Calculated properties

At the DFT-LDA level, a film with its surfaces parallel to the (11-20) planes of YAlO3 (roughly 11 angstroms thick, using the ordered phase's crystallographic axes, outermost oxygen atoms replaced by selenium) shows an ionization potential (IP) of 7.07 eV.
At the HSE06@PBE level, a rock-salt MgS(001) slab (10.4 Å slab) shows an ionization potential (IP) of 6.23 eV.
According to r2SCAN+D3(BJ), a sheet of Sn3GeSe8 (space group P2/m) (2 layers) has an ionization potential (IP) of 6.15 eV.
At the GGA-PBE level, a trigonal TiSiC2(11-20) slab (space group P3m1, No. 156) (9.7 Å slab) shows an ionization potential (IP) of 4.22 eV.
At the optB88-vdW level, a sheet of 2H-WTe2 (space group P63/mmc) (3 layers) shows an ionization potential (IP) of 4.71 eV.
At the r²SCAN level, O_{C} in a sheet of C (1-in-32 replacement) shows an ionization potential (IP) of 4.05 eV.
According to DFT-LDA, a rhombohedral Pb2SSe(11-20) slab (space group R-3m, No. 166) (8.6 Å slab) has an ionization potential (IP) of 5.02 eV.
At the HSE06@PBE level, a two-dimensional structure of 3R-ZrCl2 (space group R3m, No. 160) (5-layer slab) (remark: doubtful) shows an ionization potential (IP) of 4.02 eV.
At the GGA-PBE level, a trigonal Si2CGe(11-20) slab (space group P3m1, No. 156) (3.5 Å slab) shows an ionization potential (IP) of 4.48 eV.
According to PBE+D3, a monoclinic KO3Cl(010) slab (space group P21/m, No. 11) (14.0 Å slab) has an ionization potential (IP) of 6.75 eV.
At the PBE+D3 level, a monoclinic MgZn3S3Se(010) slab (space group Cm, No. 8) (5.8 Å slab) shows an ionization potential (IP) of 6.14 eV.
At the PBE+D3(BJ) level, a two-dimensional structure of rhombohedral InGaSe2 (space group R3m, No. 160) (3-layer slab) (remark: doubtful) shows an ionization potential (IP) of 5.63 eV.
According to HSE06@PBE, the (001) surface of clausthalite (PbSe) (12.2 Å slab) has an ionization potential (IP) of 4.64 eV.
Measurements on ZrS2 (P-3m1) find an ionisation energy of 6.9 eV (single crystal, (001) face, photoemission threshold). At the GGA-PBE level, a monoclinic ZrS2(001) slab (space group P21/c, No. 14) (12.4 Å slab) shows an ionization potential (IP) of 5.52 eV.
According to PBE+D3, a two-dimensional structure of monoclinic In3Ga3S2Se4 (space group Cm, No. 8) (2-layer slab) (remark: doubtful) has an ionization potential (IP) of 5.54 eV.
According to GGA-PBE, the (11-20) surface of ZnGeN2 (space group R3m) (4.8 Å film) has an ionization potential (IP) of 5.60 eV.